Calculated properties

When Fe3VN4 [P-43m] is calculated with DFT (PBEsol), the enthalpy of formation is -0.43 eV per atom.
When SrLaFeMoO6 [P-42c] (couplings: orders-hse06, transition: Néel, kelvin: 300) is calculated with UppASD on a fit to orders in HSE06, the frequency at the top of the magnon spectrum at room temperature is 39.3 THz, the linewidth of the highest-frequency magnons at room temperature is 4.4 THz and the AFM transition temperature T_N (as used in spin dynamics) is 481 K.
When ScFe4Be8 [I4/mmm] is calculated with a learned potential, on a structure that the potential relaxed and DFT didn't, the MLIP-relaxed volume (no DFT relaxation) is 9.81 Å^3/atom, the formation energy from a machine-learning potential on its own relaxed structure without DFT relaxation is -0.168 eV per atom and the energy relative to competing phases from a machine-learning potential, on a geometry optimized with the potential but not with DFT is 50 meV atom⁻¹.
We ran r²SCAN+U on Mn2Au2O5 [C2/m] and found that its net spin moment is 0.00 μ_B/atom.
We ran DFT (r2SCAN) on ZrGe2N4 [Pnma] and found that its calculated band gap is 2.36 eV.
When V3O5 [P-1] is calculated with r²SCAN+U, the atomic volume is 10.3 Å^3/atom. Measurements on V3O5 (C2/c) find a volume of 10.17 Å³/atom (diffraction).
When PtIn2Te5 [C2/m] is calculated with r²SCAN+rVV10, the net spin moment is 0.00 μ_B/atom.
When GeSeS [P-4] is calculated with r²SCAN+rVV10, the atomic volume is 25.1 Å^3/atom.
We ran DFT (r2SCAN) on CdSc2S4 [Imma] and found that its shear modulus μ is 37.5 GPa and its elastic modulus is 94.9 GPa.
We ran r²SCAN+U on CuCdO2 [P21/m] and found that its atomic volume is 12.6 Å^3/atom.
We ran DFT (r2SCAN) on Li2SrCr2Se5 [C2/m] and found that its atomic volume is 21.0 Å^3/atom.
We ran r²SCAN+rVV10 on Al2MoSe4 [C2/m] (remark: the magnetic order is undecided) and found that its net spin moment is 0.01 μ_B/atom.
When CuBeSCl [R3m] is calculated with DFT (r2SCAN), the calculated band gap is 2.92 eV.
When Ca2AsI [R-3m] is calculated with GLLB-SC, the calculated minimum direct gap minus fundamental gap from GLLB-SC is 0.33 eV.
We ran DFT (r2SCAN) on Mn2Ge [P4/nmm] and found that its density is 6.86 g/cm3, its E_coh is 3.63 eV per atom and its total density of states (TDOS) at EF is 0.431 per eV per atom.
We ran DFT (r2SCAN) on Ba2Al2Te5 [Pbca] and found that its density is 4.91 g/cm3, its energy above the lowest-energy combination of other phases is 17 meV atom⁻¹ and its E_coh is 3.81 eV per atom.